First-principles data

According to HSE06, GaOs [Pm3̄m] (remark: without LO-TO splitting) has a highest-frequency Γ mode without LO–TO splitting of 209 cm-1.

According to r²SCAN, β-silicon nitride [P6₃/m] (uniaxial strain ∥ [0001]: -2%) (remark: without LO-TO splitting) has a highest-frequency Γ mode without LO–TO splitting of 1088 cm-1. As measured, unstrained Si3N4 (P63/m) has a highest zone-centre phonon of 1047 cm⁻¹ (Raman).